Computed values

NiCo5 in P2/m, #10, at the lattice parameters of NiCu5
functional: r²SCAN
average DOS within approximately ±0.2 eV of the Fermi level: 0.923 states/eV per atom
spin polarisation near the Fermi level: -70.34 %
maximum spin magnetic moment on a single atom: 2.013 Bohr magnetons

Al4P3Sb in R3m, #160
functional: rev-vdW-DF2
cell volume per atom: 23 Å^3/atom

NaAg2ScCl6 in R-3
functional: HSE06
remark: doubtful: the cell may not be fully relaxed
calculated VBM–CBM gap: 4.6 eV

VCo3Zn2 in P4/mmm, #123
functional: HSE06
lowest zone-center optical phonon frequency (negative if imaginary): 134.3 cm⁻¹

GaAlBi2 in R3m, #160
functional: SCAN
remark: doubtful: it includes the strain energy of another functional's geometry
ΔEf: 0.0 eV/atom

Nb5Hf in C2/m, -1% uniaxial strain along [100]
functional: SOGGA11
average DOS within approximately ±0.2 eV of the Fermi level: 1.472 states/eV per atom

Ga2IBr in C2/m, #12
functional: rVV10
lowest zone-center optical phonon frequency (negative if imaginary): -36.28 cm⁻¹

Bi2ScAlO6 in R3, #146
functional: r²SCAN
B0: 116 GPa

LuSbS in I4/mmm, #139
functional: mBEEF
average DOS within approximately ±0.2 eV of the Fermi level: 0.050 states/eV per atom

Zr2CrN in R-3m, #166
functional: r²SCAN
average DOS within approximately ±0.2 eV of the Fermi level: 0.587 states/eV per atom
average vF: 3.578 10⁵ m/s
spin polarisation near the Fermi level: 16.00 %
maximum spin magnetic moment on a single atom: 4.013 Bohr magnetons

In2AlNAs2 in P3m1
functional: rev-vdW-DF2
average DOS within approximately ±0.2 eV of the Fermi level: 0.115 states/eV per atom

In3GaSb2As2 in P3m1, #156
functional: r²SCAN
ΔEf: -0.2 eV/atom

ST12 germanium
functional: PBEsol
remark: doubtful
static k value: 38
experimental value: Ge (phase not stated): static permittivity = 16 (at 3 GHz)

BeZn2CdTe4 in P-42m
functional: AM05
harmonic mean of the directional hole effective masses: 0.225 mₑ

CsMg4As3 in P4/mmm
functional: r²SCAN
lowest zone-center optical phonon frequency (negative if imaginary): 38.90 cm⁻¹
orientationally averaged electronic relative permittivity εr,∞: 6.390
static refractive index n(0) averaged over directions: 2.528

beta′-molybdenum trioxide
functional: PBEsol
cell volume per atom: 14 Å^3/atom
experimental value: volume = 13.18 Å³/atom (diffraction)